Calculated properties

We ran PBEsol on Cu2SiO4 [I-42d] (+1.6% biaxial strain in the (001) plane) and found that its electronic density of states near the Fermi level (within about 0.4 eV) is 0.899 states/eV per atom, its spin polarisation of the electronic states near the Fermi level is -20.53 % and its maximum spin magnetic moment on a single atom is 0.273 Bohr magnetons.
We ran PBEsol on ordered In$_{0.25}$Ga$_{0.5}$Al$_{0.25}$P [I$\bar{4}$] and found that its C$_{33}$ is 119.2 GPa, its C$_{44}$ is 58.01 GPa, its Poisson's ratio (Hill) is 0.265, its H$_V$ (empirical estimate) is 6.771 GPa, its polycrystalline longitudinal sound velocity is 5.969 km/s and its transverse sound velocity v$_t$ of the polycrystalline aggregate is 3.377 km/s.
When Sc3RuPt2 [C2/m] is calculated with r2SCAN (remark: doubtful: the cells may differ in a second way, such as a distortion that only some of them made, so their differences needn't come from the stated change), the electronic density of states near the Fermi level (within about 0.4 eV) is 0.484 states/eV per atom.
We ran vdW-DF-cx on Li4CuBr5 [R3m] and found that its electron band mass is 0.35 m_e.
When the scandium palladium antimonide ScPd$_6$Sb [P4/mmm] is calculated with PET-OMAD-S (machine-learned potential), the C$_{44}$ is 80.18 GPa, the Poisson's ratio (Hill) is 0.318, the polycrystalline longitudinal sound velocity is 4.810 km/s, the transverse sound velocity v$_t$ of the polycrystalline aggregate is 2.485 km/s and the Debye temperature from elastic constants is 332.0 K.
When Pb$_4$CdSTe$_4$ [R$\bar{3}$m] (+1% [1$\bar{1}$00] uniaxial strain) is calculated with PBEsol (remark: without LO-TO splitting), the highest phonon wavenumber at q = 0 (without LO–TO splitting) is 184 1/cm.
When the lithium silicide Li$_2$Si [R$\bar{3}$m] is calculated with r2SCAN, the electronic density of states near the Fermi level (within about 0.2 eV) is 0.170 states/eV per atom, the direction-averaged ω$_p$ is 4.150 eV, the ab-plane unscreened plasma frequency is 4.782 eV, the Drude ħω_p (c-axis component) is 2.434 eV, the direction-averaged ρλ is 23.12 10⁻¹⁶ Ω m² and the basal-plane resistivity scaling figure of merit (ρ$_{0λ}$) is 17.46 10⁻¹⁶ Ω m².
When Rb$_2$LuGaBr$_5$Cl [P1] is calculated with PET-OMAD-S (machine-learned potential), the highest zone-center phonon frequency of the computed cell is 213.3 1/cm.
When intermetallic TiAuAl [F$\bar{4}$3m] is calculated with PBEsol, the incompressibility is 130 GPa.
We ran PBE0 on Cu2InGaTe4 [I-4] (+2.25% biaxial strain in the (110) plane) and found that its computed minimum direct band gap is 1.455 eV. When Cu2InGaTe4 (alloy, I-42d) is measured, the band gap is 1.27 eV (film, optical absorption).
When orthorhombic tridymite (SiO$_2$) [C222$_1$] (-3% axial strain along [001] at fixed cross-section) is calculated with PBEsol, the strain energy per atom is 2.674 meV per atom and the applied uniaxial stress (σ > 0 for tension) is -1.927 GPa.
We ran HSE06 on Sn6Si3Ge [R3m] (+1% uniaxial strain along [11-20]) and found that its mean atomic volume is 29.1 Å^3/atom.